Crystal & Symmetry & System & Theory & Remark & Static dielectric constant & observed \\
\hline
KNa2ZnH5 & Immm & - & DFT (r2SCAN) & - & 14 & - \\
Y$_{2}$Se$_{3}$ & C2/m, monoclinic & - & DFT (r2SCAN) & - & 16 & - \\
ScIn$_{3}$AlN$_{5}$ & R3m, rhombohedral & - & r²SCAN+D3(BJ) & doubtful & 12 & - \\
ScAl3N4 & R3m & +1.5% biaxial strain in the (0001) plane & DFT (PBEsol) & - & 10 & Al0.75Sc0.25N (wurtzite, P63mc): static permittivity 12.5 (film, along c, impedance spectroscopy) \\
Fr$_{2}$AgScBr$_{2}$Cl$_{4}$ & I4/mmm, tetragonal & - & DFT (r2SCAN) & - & 10 & - \\
CaIn$_{2}$O$_{4}$ & P2$_{1}$/m, monoclinic & - & DFT (r2SCAN) & - & 14 & - \\
Li$_{2}$Ga$_{2}$Se$_{3}$S & C2, monoclinic & - & DFT (PBEsol) & - & 9 & - \\
Na$_{2}$HOBr & P2$_{1}$/m, monoclinic & - & DFT (PBEsol) & - & 7 & - \\
Ba$_{2}$SrLa$_{3}$N$_{3}$O$_{3}$ & Cm, monoclinic & - & DFT (PBEsol) & doubtful: it relaxed to a cell whose proportions differ from the given one's by over 8% & 48 & - \\
LaY$_{2}$LuO$_{6}$ & P3m1, trigonal & -0.5% biaxial strain in the (0001) plane & DFT (r2SCAN) & - & 21 & - \\
Cs$_{5}$CuAs$_{2}$ & R-3m, rhombohedral & - & DFT (PBEsol) & doubtful & 18 & - \\
MgCdO$_{2}$ & R3m, rhombohedral & - & DFT (PBEsol) & doubtful & 9 & - \\
In4S4TeSe & Imm2 & - & r²SCAN+D3(BJ) & - & 8 & - \\
InAl$_{4}$PAs$_{4}$ & R3m, rhombohedral & -0.75% uniaxial strain along [0001] & DFT (r2SCAN) & - & 11 & - \\
Ba$_{4}$PI$_{4}$Br & C2/m, monoclinic & -1.6% biaxial strain in the (100) plane & DFT (PBEsol) & - & 9 & - \\
NaLi3Sr2Se4 & Cm & - & DFT (PBEsol) & - & 10 & - \\